First-principles data

| Crystal | Symmetry | System | Theory | Remark | Result | experimental value |
|---|---|---|---|---|---|---|
| Pt2Se3S | - | sheet | PBE | doubtful: it includes the strain energy of another functional's geometry | formation energy per atom -0.37 eV per atom | - |
| Al-Sn compound Al₃Sn | I4/mmm | - | AM05 | - | DOS within ~0.2 eV of E_F 0.434 states/eV per atom | - |
| Hg5STe4 | R3m | - | SevenNet-l3i5 (machine-learned potential) | without LO-TO splitting | highest phonon wavenumber at q = 0 (without LO–TO splitting) 217 cm⁻¹ | - |
| Ba₃Sn₃SiGe₂ | R32 | - | SCAN | - | cell volume per atom 31.9 A^3/atom | - |
| cadmium cobalt fluoride (CdCoF₄) | Cmmm | in the MgCoF₄ lattice | PBEsol+U | - | net magnetic moment μ 0.50 Bohr magnetons per atom | - |
| gallium lutetium oxide (Ga₃LuO₆) | R3 | - | SevenNet-l3i5 (machine-learned potential) | - | frequency of the lowest Γ-point optical mode (negative values denote imaginary frequencies) 125.6 cm⁻¹ | - |
| beta-Mg₂P₂O₇ | - | (001)-plane biaxial strain: +1.6%, cell clamped out of plane | PBE0@PBE | - | calculated E_g^dir 8.226 eV | - |
| IrCoCu4Al6 | P2/m | at 12 GPa | CHGNet 0.3.0 (machine-learned potential) | - | cell volume per atom 12.9 A^3/atom | - |
| GeSiO4 | Cmmm | -2.4% uniaxial strain along [001] | rigid-ion Morse (force field) | - | energy relative to the unstrained structure 7.261 meV/atom; applied uniaxial stress (σ > 0 for tension) -11.19 GPa | - |
| LiF2H | R-3m | +2% biaxial strain in the (0001) plane, other dimensions held | GW (G0W0@PBE) | - | calculated energy band gap 12.27 eV | - |
| indium gallium aluminum phosphide (InGaAl₂P₄) | Cm | - | PBEsol | - | mass density 3.499 g/cc; mean distance to the closest neighbouring atom 2.378 Å; lattice constant a 12.90 Å; lattice constant b 7.838 Å; lattice parameter c 9.375 Å; β (conventional cell) 133.5 degrees | - |
| ordered LaCl₁.₅I₁.₅ | Amm2 | +1.5% [100] uniaxial strain | HSEsol | - | calculated E_g^dir 2.748 eV | - |
| MgCd2S2Se | P3m1 | -1.6% biaxial strain in the (11-20) plane | PBE+D3 | - | calculated energy band gap 1.11 eV | - |
| Ti₆VSiC₄ | P-6m2 | - | PBEsol | - | lattice constant a 3.012 Å; lattice parameter c 18.15 Å; mass density 4.824 g/cc; mean distance to the closest neighbouring atom 2.199 Å; smallest first-neighbour distance of vanadium 2.833 Å; longest V–neighbour distance in the first coordination sphere 3.012 Å | - |
| Ge4WPbO8 | P2/m | - | PBEsol | - | cell volume per atom 15.9 A^3/atom | - |
| ordered Cd₀.₂₅Mg₀.₇₅O | Cm | shear strain of +1.8% between the [010] and [001] directions | WC | - | energy relative to the unstrained structure 0.423 meV/atom; shear stress 0.593 GPa | - |
| WTe2 | - | sheet, +3% biaxial strain in its plane | PBE | - | conduction band minimum below the vacuum level 3.51 eV | - |
| Hf2SiN4 | Imma | - | PET-OMat-S (machine-learned potential) | - | cell volume per atom 11.7 A^3/atom | - |
| strontium hafnium titanium oxide (Sr₂HfTiO₆) | I4/m | +1.2% isotropic strain within the (001) plane | PBE | doubtful | hole eff. mass (directional harmonic avg.) 1.839 mₑ | - |
| Mo-Fe-Al compound MoFe₂Al | Fm-3m | - | r2SCAN+rVV10 | - | net magnetic moment μ 0.23 Bohr magnetons per atom | - |
| CdZnO2 | P3m1 | at 10 GPa | LDA | - | calculated energy band gap 0.00 eV | - |
| strontium hafnium oxide (Sr₄Hf₃O₁₀) | I4/mmm | - | PBEsol | - | electron effective mass 0.50 mₑ | - |
| andalusite (Al₂SiO₅) | - | - | r2SCAN | - | lattice constant a 7.783 Å; lattice constant b 7.892 Å; lattice parameter c 5.558 Å; mass density 3.152 g/cc; mean distance to the closest neighbouring atom 1.701 Å; minimum distance from Al to any other atom 1.814 Å | a = 7.793, b = 7.897, c = 5.556 Å (single crystal, single-crystal X-ray diffraction, on the paper's own axes), density 3.18 g/cm³ (andalusite, printed as specific gravity) |
| Ni₂Ti₂N₃F₃ | R3 | +1% isotropic strain within the (0001) plane | PBE | - | highest spin magnetic moment among all atomic sites 1.367 μB; energy relative to the unstrained structure 2.040 meV/atom; half-trace of the in-plane stress tensor (compression negative) 3.090 GPa | - |
| Pb4SSeTe2 | Pmm2 | +1.6% biaxial strain in the (001) plane, other dimensions held | optB86b-vdW | - | hole eff. mass (directional harmonic avg.) 0.140 mₑ | - |
| potassium sodium chloride (K₂NaCl₃) | I4/mmm | -3% isotropic strain within the (001) plane | vdW-DF-cx | - | electron effective mass 0.45 mₑ | - |
| Eu-Bi compound EuBi₃ | P4/mmm | (001)-plane biaxial strain: +1.5%, cell clamped out of plane | WC | - | DOS within ~0.4 eV of E_F 1.147 states/eV per atom; highest spin magnetic moment among all atomic sites 6.751 μB | - |
| ordered Sn₀.₅Si₀.₅C | P3m1 | - | PBEsol | - | bulk modulus B_0 170 GPa | - |
| Sc2GeHfO7 | Cm | - | r2SCAN | - | electron effective mass 1.74 mₑ | - |
| SnGe | P63mc | - | GFN1-xTB (tight binding) | - | shear sound speed (polycrystalline) 1.998 km/s; Debye temperature from elastic constants 219.3 K | - |
| AlGa3O6 | R3 | +1.5% biaxial strain in the (0001) plane | LDA | - | calculated E_g^dir 3.329 eV | Al0.5Ga1.5O3 (alloy, monoclinic beta, C2/m): band gap 5.15 eV (film, XPS energy loss onset) |
| thorium rhenium boride (ThReB₄) | Cmmm | +1% isotropic strain within the (001) plane | MACE-MPA-0 (machine-learned potential) | - | energy relative to the unstrained structure 3.591 meV/atom; half-trace of the in-plane stress tensor (compression negative) 5.052 GPa | - |